Calculated properties

- Ga3 In1 Te4 [P3m1], biaxially strained by -0.8% in the (0001) plane: PET-OMAD-S+D3(BJ) (machine-learned potential) E(ε) − E(0) 1.058 meV per atom, half-trace of the in-plane stress tensor (compression negative) -0.716 GPa
- Cd1 S2 Zn1 [P3m1], +0.75% axial strain in the [1-100] direction: PET-MAD-S 1.6 (machine-learned potential) E(ε) − E(0) 0.195 meV per atom, uniaxial tensile stress (negative in compression) 0.412 GPa
- monoclinic InSe: PBE+D3(BJ) B0 33 GPa [measured: bulk modulus 44 GPa (equation-of-state fit)]
- half-Heusler ZrNiGe [F-43m]: MACE-MPA-0 (machine-learned potential) volume per atom 17.1 Å^3/atom
- Ag1 Al1 S2 [P3m1], +2% strain along [1-100], no Poisson relaxation: PBE+D3(BJ) E(ε) − E(0) 2.856 meV per atom, uniaxial tensile stress (negative in compression) 2.473 GPa
- Ba1 Hf1 O6 Sr1 Ti1 [P4/mmm]: PBEsol VRH shear modulus G 108.4 GPa, Young's modulus (Voigt–Reuss–Hill average) 269.6 GPa, max. Γ phonon freq. (computed cell) 856.3 cm^-1, energy difference ΔE with respect to the P42/mmc ordered configuration -4.353 meV per atom
- N5 Nb2 Ta1 V2 [R3m], under 4 GPa: PBEsol D(E) averaged from about 0.2 eV below to about 0.2 eV above EF 0.627 states/eV per atom
- tetrataenite (NiFe), +3% axial strain in the [001] direction: EAM (force field) volume per atom 11.4 Å^3/atom [measured: unstrained NiFe (P4/mmm): volume 11.49 Å³/atom (diffraction)]
- Al2 Ba1 O6 Ti1 [P4/mmm]: PBE theoretical minimum direct band gap 0.848 eV
- O2 Si1 [P2_13]: PBEsol unit cell dimension a 7.174 Å, density 2.162 g cm⁻³, average nearest-neighbor distance 1.615 Å, shortest interatomic distance involving Si 1.609 Å [measured: a = 7.18 Å (cubic); O2 Si1 (amorphous, fused quartz fiber): density 2.2 g/cm³]
- Na3 Nb1 O8 [I-42m]: PBE wavenumber of the lowest-lying optical phonon at the Brillouin zone centre (negative if imaginary) -48.79 cm^-1, ε∞ (isotropic average) 2.785, directionally averaged long-wavelength refractive index 1.669, birefringence Δn (ne − no) 0.032
- Co2 W1 [P-3m1]: PBE (remark: doubtful) volume per atom 12.5 Å^3/atom
- Pt2 Si3 Zr1 [Pmc2_1]: optB88-vdW D(E) averaged from about 0.4 eV below to about 0.4 eV above EF 0.393 states/eV per atom
- Co1 Fe1 Mn2 [Pmmm], +1.5% biaxial strain in (001), no Poisson relaxation: SevenNet-l3i5 (machine-learned potential) (remark: doubtful: it relaxed to a cell whose proportions differ from the given one's by over 8%) E(ε) − E(0) 8.228 meV per atom, half-trace of the in-plane stress tensor (compression negative) 7.629 GPa
- Cl6 Te1 Tl2 [Fm-3m], -2% axial strain in the [001] direction: GLLB-SC harmonic mean of the directional hole effective masses 1.950 m₀
- Al4 S1 Se2 Te1 [P3m1]: LDA theoretical Eg 0.60 eV
- Nb1 O8 V3 [Cmmm]: optB88-vdW+U net magnetic moment μ 0.33 μB/atom
- β-Si3N4 [P6_3/m], P63/m symmetry prior to optimization: PBEsol low-frequency dielectric constant 8.2 [measured: static permittivity 7.9 (β, ceramic, 298 K)]
- La4 Ni3 O10 [I4/mmm], biaxially strained by +1.6% in the (001) plane: PET-OMat-S (machine-learned potential) E(ε) − E(0) 5.639 meV per atom, half-trace of the in-plane stress tensor (compression negative) 4.406 GPa
- In2ClI [Amm2], +1.2% biaxial strain in the (001) plane: HSE06 theoretical Eg 1.59 eV
- Br2 In1 P2 V1 [Pm]: LDA (remark: doubtful: it includes the strain energy of another functional's geometry) ΔHf -0.40 eV/atom
- CuPt-type Ga2SbAs: BLYP volume per atom 29.0 Å^3/atom
- h-BN [P6_3/mmc], biaxially strained by -0.75% in the (0001) plane: GW (G0W0@PBE) theoretical Eg 5.16 eV [measured: unstrained BN (hexagonal, P63/mmc): band gap 6.4 eV (approximate)]
- Al1 Au1 S2 [P-3m1]: LAK volume per atom 18.5 Å^3/atom
- Al1 Au1 O2 [P3m1]: r²SCAN (remark: doubtful) D(E) averaged from about 0.2 eV below to about 0.2 eV above EF 0.470 states/eV per atom
- Mo1 P3 Ta1 W1 [Amm2], +1.2% axial strain in the [100] direction: PBEsol D(E) averaged from about 0.2 eV below to about 0.2 eV above EF 0.424 states/eV per atom, E(ε) − E(0) 2.335 meV per atom, uniaxial tensile stress (negative in compression) 4.181 GPa
- LuScCl6 [R3]: PBE+D3(BJ) (remark: doubtful) average electron effective mass 4.44 m₀
- R8 Ge: PET-MAD-S 1.6 (machine-learned potential) B0 59 GPa [measured: Ge (diamond cubic, Fd-3m): bulk modulus 77 GPa]
- Fe2Co3Pt3 [R-3m]: SevenNet-0 (machine-learned potential) volume per atom 13.0 Å^3/atom
- Na4BN2Cl [P4/mmm], on the lattice of Ag4BN2Cl: PBEsol average electron effective mass 0.61 m₀
- Ba1 Br1 I1 [F-43m], under 4 GPa: PBE+D3(BJ) (remark: without LO-TO splitting) top zone-centre optical mode 120 cm^-1
- FeCoO2 [P4/mmm], +1.5% biaxial strain in the (001) plane: PBEsol (remark: not the ground state) volume per atom 9.5 Å^3/atom